Computed values

compound; space group; case; method; remark; result; measured
ordered CdSe0.5S0.5; P3m1, trigonal; (3,3) superlattice; r²SCAN; doubtful: the k-mesh, or the interpolation on it, may be too coarse; "direction-averaged lattice contribution to the thermal conductivity at 300 K 6.242 W/mK; phonon thermal conductivity κph in the plane normal to c at 300 K 6.805 W/mK; c-axis component of the lattice thermal conductivity tensor at 300 K 5.115 W/mK; mean κ_lat of the monoisotopic crystal at T = 300 K 6.397 W/mK"; -
rutile SnO2; -; -; PET-OMat-S+D3(BJ) (machine-learned potential); -; "direction-averaged lattice contribution to the thermal conductivity at 300 K 38.01 W/mK; phonon thermal conductivity κph in the plane normal to c at 300 K 31.33 W/mK; c-axis component of the lattice thermal conductivity tensor at 300 K 51.37 W/mK; mean κ_lat of the monoisotopic crystal at T = 300 K 40.15 W/mK"; thermal conductivity = 0.302 W/(cm K), or 30.2 W/(m K) (ceramic, 310.5 K, 98 wt% SnO2, bulk density 6.56 g/cm3), thermal conductivity = 55 W/(m K) (rutile, in the basal plane), thermal conductivity = 51.4 W/(m K) (tetragonal, single crystal, along c, 298 K, laser flash)
SnCdAg2Se4; I-42m, tetragonal; -; PET-OMAD-S (machine-learned potential); -; "direction-averaged lattice contribution to the thermal conductivity at 300 K 0.855 W/mK; phonon thermal conductivity κph in the plane normal to c at 300 K 0.846 W/mK; c-axis component of the lattice thermal conductivity tensor at 300 K 0.874 W/mK; mean κ_lat of the monoisotopic crystal at T = 300 K 0.857 W/mK"; -
CuAu-ordered Al0.5Ga0.5N; -; -; r²SCAN; -; "direction-averaged lattice contribution to the thermal conductivity at 300 K 150.2 W/mK; phonon thermal conductivity κph in the plane normal to c at 300 K 164.2 W/mK; mean κ_lat of the monoisotopic crystal at T = 300 K 160.8 W/mK"; -
NbSrNO2; I4cm, tetragonal; -; PBEsol; -; "direction-averaged lattice contribution to the thermal conductivity at 300 K 5.615 W/mK; phonon thermal conductivity κph in the plane normal to c at 300 K 5.886 W/mK; mean κ_lat of the monoisotopic crystal at T = 300 K 5.622 W/mK"; -
ZnTe; -; -; PBEsol; -; "direction-averaged lattice contribution to the thermal conductivity at 300 K 22.22 W/mK; mean κ_lat of the monoisotopic crystal at T = 300 K 23.49 W/mK"; thermal conductivity = 18 W/(m K) (300 K)
Zn2CdSSe2; Imm2, orthorhombic; -; r²SCAN; -; "direction-averaged lattice contribution to the thermal conductivity at 300 K 9.146 W/mK; mean κ_lat of the monoisotopic crystal at T = 300 K 9.449 W/mK"; -
Ga2Al2PAs3; P3m1; -; PET-MAD-S 1.6 (machine-learned potential); -; "direction-averaged lattice contribution to the thermal conductivity at 300 K 31.48 W/mK; phonon thermal conductivity κph in the plane normal to c at 300 K 37.33 W/mK; c-axis component of the lattice thermal conductivity tensor at 300 K 19.78 W/mK; mean κ_lat of the monoisotopic crystal at T = 300 K 31.91 W/mK"; -
SnAu2S2Se; Cmc2_1, orthorhombic; -; r²SCAN; doubtful: the result may have an error that comes from the set-up or the analysis; "direction-averaged lattice contribution to the thermal conductivity at 300 K 0.811 W/mK; mean κ_lat of the monoisotopic crystal at T = 300 K 0.815 W/mK"; -
2H-GaCuO2; -; -; PET-MAD-S 1.6 (machine-learned potential); -; "direction-averaged lattice contribution to the thermal conductivity at 300 K 23.75 W/mK; phonon thermal conductivity κph in the plane normal to c at 300 K 19.99 W/mK; c-axis component of the lattice thermal conductivity tensor at 300 K 31.25 W/mK; mean κ_lat of the monoisotopic crystal at T = 300 K 24.16 W/mK"; -
SrP; P-6m2, hexagonal; -; PET-OMat-S (machine-learned potential); -; "direction-averaged lattice contribution to the thermal conductivity at 300 K 3.289 W/mK; phonon thermal conductivity κph in the plane normal to c at 300 K 3.424 W/mK; c-axis component of the lattice thermal conductivity tensor at 300 K 3.020 W/mK; mean κ_lat of the monoisotopic crystal at T = 300 K 3.300 W/mK"; -
cristobalite-like GeSe2; I-42d, tetragonal; -; PET-MAD-S 1.6 (machine-learned potential); -; "direction-averaged lattice contribution to the thermal conductivity at 300 K 4.282 W/mK; phonon thermal conductivity κph in the plane normal to c at 300 K 3.795 W/mK; c-axis component of the lattice thermal conductivity tensor at 300 K 5.255 W/mK; mean κ_lat of the monoisotopic crystal at T = 300 K 4.439 W/mK"; -
K2Mg2AsBi; P4mm; -; PET-OMat-S (machine-learned potential); -; "direction-averaged lattice contribution to the thermal conductivity at 300 K 1.484 W/mK; phonon thermal conductivity κph in the plane normal to c at 300 K 1.898 W/mK; c-axis component of the lattice thermal conductivity tensor at 300 K 0.655 W/mK; mean κ_lat of the monoisotopic crystal at T = 300 K 1.493 W/mK"; -
Mg2Cs2AsSb; P4mm, tetragonal; -; r²SCAN; doubtful; "direction-averaged lattice contribution to the thermal conductivity at 300 K 1.802 W/mK; phonon thermal conductivity κph in the plane normal to c at 300 K 2.398 W/mK; c-axis component of the lattice thermal conductivity tensor at 300 K 0.610 W/mK; mean κ_lat of the monoisotopic crystal at T = 300 K 1.820 W/mK"; -
2H-CuScO2; -; pressure: 2.5 GPa; PET-OMat-S+D3(BJ) (machine-learned potential); -; "direction-averaged lattice contribution to the thermal conductivity at 300 K 20.18 W/mK; phonon thermal conductivity κph in the plane normal to c at 300 K 19.14 W/mK; c-axis component of the lattice thermal conductivity tensor at 300 K 22.28 W/mK; mean κ_lat of the monoisotopic crystal at T = 300 K 20.64 W/mK"; -
kesterite-type SnZnCu2Se4; -; pressure: 4.5 GPa; PET-OMAD-S (machine-learned potential); -; "direction-averaged lattice contribution to the thermal conductivity at 300 K 5.437 W/mK; phonon thermal conductivity κph in the plane normal to c at 300 K 5.445 W/mK; c-axis component of the lattice thermal conductivity tensor at 300 K 5.421 W/mK; mean κ_lat of the monoisotopic crystal at T = 300 K 5.538 W/mK"; "SnZnCu2Se4 (I-4): thermal conductivity = 3.75 W/(m K) (at slightly above 300 K, on a pressed powder); SnZnCu2Se4 (I-4) at ambient pressure: thermal conductivity = 3.3 W/(m K) (300 K)"
CdSeO4; Pmn2_1, orthorhombic; -; PET-OMat-S (machine-learned potential); -; "direction-averaged lattice contribution to the thermal conductivity at 300 K 1.372 W/mK; mean κ_lat of the monoisotopic crystal at T = 300 K 1.377 W/mK"; -
CaZrN2; R-3m; -; PET-OMat-S (machine-learned potential); -; "direction-averaged lattice contribution to the thermal conductivity at 300 K 9.674 W/mK; phonon thermal conductivity κph in the plane normal to c at 300 K 11.05 W/mK; c-axis component of the lattice thermal conductivity tensor at 300 K 6.929 W/mK; mean κ_lat of the monoisotopic crystal at T = 300 K 9.871 W/mK"; -
NbRbTe2; P-6m2, hexagonal; -; PET-OMat-S (machine-learned potential); -; "direction-averaged lattice contribution to the thermal conductivity at 300 K 3.299 W/mK; phonon thermal conductivity κph in the plane normal to c at 300 K 4.005 W/mK; c-axis component of the lattice thermal conductivity tensor at 300 K 1.886 W/mK; mean κ_lat of the monoisotopic crystal at T = 300 K 3.329 W/mK"; -
ordered Ga0.25Al0.75N; P-43m, cubic; -; PET-OMat-S (machine-learned potential); -; "direction-averaged lattice contribution to the thermal conductivity at 300 K 103.7 W/mK; mean κ_lat of the monoisotopic crystal at T = 300 K 109.2 W/mK"; -
NbAlBa2O6; Fm-3m, cubic; -; r²SCAN; -; "direction-averaged lattice contribution to the thermal conductivity at 300 K 8.980 W/mK; mean κ_lat of the monoisotopic crystal at T = 300 K 9.019 W/mK"; -
C; Fd-3m, cubic; -; PBEsol; -; "direction-averaged lattice contribution to the thermal conductivity at 300 K 2353 W/mK; mean κ_lat of the monoisotopic crystal at T = 300 K 3247 W/mK"; thermal conductivity = 2000 W/(m K) (diamond)
AlSb; -; pressure: 3 GPa; PBEsol; -; "direction-averaged lattice contribution to the thermal conductivity at 300 K 38.47 W/mK; mean κ_lat of the monoisotopic crystal at T = 300 K 39.52 W/mK"; AlSb (sphalerite, F-43m) at ambient pressure: thermal conductivity = 60 W/(m K) (300 K)
Mg2TeS; P-4m2; -; PET-MAD-S 1.6 (machine-learned potential); -; "direction-averaged lattice contribution to the thermal conductivity at 300 K 17.08 W/mK; phonon thermal conductivity κph in the plane normal to c at 300 K 18.91 W/mK; c-axis component of the lattice thermal conductivity tensor at 300 K 13.43 W/mK; mean κ_lat of the monoisotopic crystal at T = 300 K 18.35 W/mK"; -